DFT results

Measurements on unstrained LiHS (Pmc21) find a volume of 15.81 Å³/atom (diffraction). According to PBE+D3(BJ), LiHS [Pmc21] (-2% uniaxial strain along [010]) has a volume of 14.7 A^3/atom.
At the MACE-MPA-0+D3(BJ) (machine-learned potential) level, GaAlNP [P3m1] shows an elastic stiffness coefficient c44 of 36.28 GPa, a ν_H of 0.308, a Vickers hardness H_V from an empirical formula of 6.182 GPa, a polycrystalline longitudinal sound velocity of 6.197 km s⁻¹, a speed of sound (shear waves, polycrystal) of 3.263 km s⁻¹ and a θ_D from elastic constants of 437.6 K.
At the PBEsol level, tetragonal AlGaN3Sc [I4mm] (remark: doubtful) shows a total (electronic + ionic) dielectric constant of 63.5.
According to rev-vdW-DF2, Mo4STe7 [Cm] (+1% biaxial strain in the (001) plane) has a unit-cell parameter a of 28.88 Å, a b of 3.521 Å, a c-axis length of 6.012 Å, a mass density of 7.279 g cm⁻³, a mean distance to the closest neighbouring atom of 2.652 Å and a minimum distance from Te to its nearest neighbors of 2.716 Å.